First-principles data

We ran MACE-MPA-0 (machine-learned potential) on RuCu4 [R-3m] and found that its incompressibility is 154 GPa.
We ran SCAN on Ca2MgTe3 [P-3m1] and found that its harmonic mean of the directional hole effective masses is 0.372 mₑ.
We ran WC on L12 Pt3Pb [Pm-3m] and found that its volume is 17.0 Å³/atom. Experiment gives Pt3Pb (Pm-3m) a volume of 16.71 Å³/atom (diffraction).
We ran mBEEF on LaSc2NC2 [P-3m1] and found that its density of states N(E) averaged over approximately EF ± 0.2 eV is 0.988 states/eV per atom.
When SiO2 [P6322] (+1.6% uniaxial strain along [0001]) is calculated with Vashishta (force field) (remark: without LO-TO splitting), the highest Γ-point phonon frequency is 575 cm-1. Experimentally, unstrained SiO2 (rutile (stishovite), P42/mnm) has a highest zone-centre phonon of 967 cm⁻¹ (Raman scattering).
When vanadium diphosphide [C2/m] (-1.6% uniaxial strain along [001]) is calculated with PBEsol+DMFT, the max. long-lived d moment (PM state) is 0.043 Bohr magnetons, the largest instantaneous d-shell moment m_inst is 1.782 Bohr magnetons and the m*/m_band is 1.146.
When MoSTe [R3m] (+1% biaxial strain in the (0001) plane) is calculated with PET-OMAD-S+D3(BJ) (machine-learned potential), the E(ε) − E(0) is 3.036 meV per atom and the average of the two in-plane principal stresses (tension taken as positive) is 2.609 GPa.
When iron(II) sulfide [P4/nmm] (+2% uniaxial strain along [100]) is calculated with HSE06+D3(BJ), the calculated energy gap is 0.00 eV. Experiment gives unstrained FeS (hexagonal troilite, P-62c) a band gap of 0.04 eV.
When B-type yttrium oxide is calculated with PET-OMat-S (machine-learned potential), the volume is 14.0 Å³/atom. Measurements on Y2O3 (Ia-3) find a volume of 15.07 Å³/atom (298 K, diffraction).
We ran DFT (r2SCAN) on AlGaNP [P1] and found that its unit-cell edge length a is 6.028 Å, its cell parameter along the b axis is 6.030 Å, its c-axis lattice parameter is 6.147 Å, its mass density is 3.854 g cm⁻³, its average nearest-neighbour interatomic distance is 2.050 Å and its minimum first-shell distance around P is 2.244 Å.
We ran DFT-LDA on Zn2SSe [I-42d] and found that its frequency of the highest optical mode at Γ in the computed cell is 335.2 cm-1.
When Fr4CuBr3 [Cmmm] is calculated with DFT (r2SCAN), the CBM effective mass is 0.55 mₑ.